Computed values

crystal; symmetry; system; theory; remark; computed lowest direct band-gap energy E_dir [eV]; observed
magnesium oxide MgO; -; +0.75% uniaxial strain along [111]; WC; -; 4.557; unstrained MgO (NaCl type, Fm-3m): band gap = 8.0 eV
CdAg2GeS4; I-4; +1.5% biaxial strain in the (001) plane; DD-RSH-CAM; -; 2.454; unstrained CdAg2GeS4 (Pna21): band gap = 2.32 eV (UV/vis/NIR diffuse reflectance)
MgAu2SiS4; Pmn2_1; -; r2SCAN meta-GGA; -; 2.202; -
AsSb3Se4Te2; Pm; -; HISS; -; 0.771; -
MgCa2TeO6; C2/m; -; r2SCAN meta-GGA; -; 4.049; -
Ti2Si5C7; R3m; -; HSE06 hybrid DFT; -; 1.926; -
cadmium mercury telluride CdHg3Te4; I-42m; at 3 GPa; HSE06 hybrid DFT; -; 0.482; -
Li2CuAs; F-43m; -; HSE06 hybrid DFT; -; 1.515; -
scandium niobium oxide ScNbO4; C2/m; +1.6% biaxial strain in the (001) plane; DFT (PBEsol); -; 3.681; unstrained ScNbO4 (monoclinic wolframite-type, P2/c): band gap = 4.8 eV (powder, UV-vis diffuse reflectance)
Sc6TeS12; R-3; -; HSE06 hybrid DFT; doubtful; 0.639; -
lead magnesium selenide PbMg4Se5; Imm2; -; DFT (PBEsol); -; 1.744; -
Bi3SbS3Te3; Pm; -0.8% uniaxial strain along [010]; ωB97X; -; 4.771; -
mercury hafnium chloride HgHfCl6; R-3; -; HSE06 hybrid DFT; -; 3.448; -
bismuth zirconium oxide Bi2ZrO5; Cmc2_1; -; HSE06 hybrid DFT; -; 3.874; -
tungsten oxide WO3; Pbcn; +0.5% uniaxial strain along [100]; DFT (PBEsol); -; 1.418; unstrained WO3 (P21/c): smallest direct gap = 3.5 eV (direct optical gap, photoelectrochemical)
zinc indium gallium oxide Zn4InGaO7; P6_3/mmc; +3% uniaxial strain along [1-100], other dimensions held; RS-DDH; -; 3.255; -